crystal & symmetry & case & theory & remark & result & lab value \\
\hline
NaLiSi₄N₆ & Cm, monoclinic & - & HSE06 & doubtful: it includes the strain energy of another functional's geometry & energy of mixing from NaSi2N3 and LiSi2N3 in the Cmc21 structure 13.07 meV/atom & - \\
ZrTiO₄ & P2₁, monoclinic & - & r2SCAN & - & computed smallest direct gap 3.010 eV & ZrTiO4 (alloy, Pbcn): band gap 3.65 eV (diffuse reflectance at room temperature) \\
NiCO3 & R-3c & neutral O vacancy, 30-atom cell & PBE & - & mean outward shift of the defect site's first shell of neighbours -0.152 Å; largest shift of a host atom 0.154 Å & - \\
CaBe₂CS & P3m1, trigonal & - & PBE & - & static permittivity 15 & - \\
LiNbO3-type MnSnO₃ & - & - & PBE & not the ground state & volume 12 Å³ per atom & MnSnO3 (R-3): volume 12.02 Å³/atom (diffraction) \\
CuBi & P6₃/mmc, hexagonal & (10-10) slab, d_slab = 15.0 Å & PBE+D3(BJ) & doubtful: it includes the strain energy of another functional's geometry & surface energy 0.9 J/m² & - \\
MgSiO3 & C2/m & (100) surface, 18.9 Å film & PBE & - & mean distance to the nearest neighbour 1.717 Å; distance between the film's outermost nuclei 18.40 Å; shortest distance between two atoms 1.605 Å & - \\
lonsdaleite (C) & P6₃/mmc, hexagonal & V_C[0] defect, 72-atom simulation cell, with respect to the elemental phases & r2SCAN & - & defect formation energy 6.4 eV & C (graphite, P63/mmc): vacancy formation energy 7 eV (experimental estimate) \\